MACE-MPA-0 (machine-learned potential) gives NiFe (R-3m) (-0.8% biaxial strain in the (0001) plane) an average volume per atom of 11.3 Å^3/atom. Experimentally, unstrained NiFe (P4/mmm) has a volume of 11.49 Å³/atom (diffraction).
DFT-LDA gives Zr2N (P42/mnm) an average DOS within approximately ±0.2 eV of the Fermi level of 0.521 states/eV per atom.
Stillinger-Weber (force field) gives ordered Cd₀.₅Hg₀.₅S (P4̄m2) an average volume per atom of 25.0 Å^3/atom.
DFT-LDA gives Al₂Zn₂Cs (I4/mmm) a lowest Γ-point phonon frequency excluding acoustic modes (imaginary reported as negative) of -30.67 1/cm.
DFT (PBE) gives an atomically thin sheet of ordered Mg₀.₅Cd₀.₅Br₂ an ionization energy of 7.19 eV.
DFT (PBE) gives Al₂CuO₄ (Fd3̄m) a Poisson's ratio (Voigt–Reuss–Hill average) of 0.394, an aggregate compressional wave velocity V_P of 7.370 km s⁻¹, a transverse sound velocity v_t of the polycrystalline aggregate of 3.087 km s⁻¹ and a θ_D from elastic constants of 486.9 K.
DFT (r2SCAN) gives Cd4TeS3 (P-43m) (+2.4% uniaxial strain along [111]) a harmonic average of the effective mass of holes over crystal directions of 0.297 mₑ, an E_strain of 2.889 meV per atom and a uniaxial stress σ (positive in tension) of 1.514 GPa.
SCAN gives SbTaN₂O (Fmmm) an effective mass of electrons of 0.20 mₑ.
DFT-LDA gives YN (P4/nmm) a calculated energy gap of 1.04 eV. In experiments on YN (Fm-3m), the band gap is 1.5 eV.
HSE06@PBE gives Cd₆SSe₅ (P3m1) (+3.38% shear, axes [0001] and [112̄0]) a calculated E_g^dir of 1.304 eV.
DFT (PBE) gives θ-Al₂O₃ (C2/m) (-2% biaxial strain parallel to (001)) a calculated energy gap of 4.66 eV. In the lab, unstrained Al2O3 (θ, C2/m) shows a band gap of 7.4 eV.
PBE+D3 gives Mg2CdZn3O6 (P3m1) (remark: doubtful: it includes the strain energy of another functional's geometry) a ΔE_f of -1.74 eV atom⁻¹.